Simulation summary

At the DFT-PBEsol level, Hf2N5NbTi2 (Imm2, No. 44) shows a D(E) averaged from about 0.2 eV below to about 0.2 eV above EF of 0.422 states/eV per atom.

At the DFT-PBEsol level, Fe2P-type GePt2 shows a D(E) averaged from about 0.4 eV below to about 0.4 eV above EF of 0.232 states/eV per atom.

At the DFT-PBEsol level, Cl4H2Mg3 (I4/mmm, No. 139) shows a lowest Γ-point phonon frequency excluding acoustic modes (imaginary reported as negative) of 47.38 1/cm and a ⟨ε∞⟩ of 2.780.

Experiment gives undoped Ca2N2Zn (crystalline Ca2N2Zn, I4/mmm) a band gap of 1.6 eV (powder). At the DFT-PBEsol level, neutral Ca_i in Ca2N2Zn (I4/mmm, No. 139) (supercell size: 25 atoms) shows a calculated largest gap near EF of 0.382 eV and a calculated gap between the highest occupied and lowest unoccupied levels of 0.382 eV.

According to DFT-PBEsol, the (001) surface of SnS2 (Fd-3m) (5.2 Å film) has a surface formation energy of 0.38 J m-2.

At the DFT (LDA) level, neutral O_i in K2NbO6Ta (P4/mmm, No. 123) (30-atom cell, chemical potentials of the pure elements) shows a formation energy of 4.41 eV.

At the PBE0@PBE level, AlAs4GaIn4P2 (P1, No. 1) shows a calculated E_gap of 1.83 eV.

According to DFT-PBE, Sc2InGaO6 (R3) has a calculated largest gap near EF of 3.838 eV and a calculated gap between the highest occupied and lowest unoccupied levels of 3.838 eV.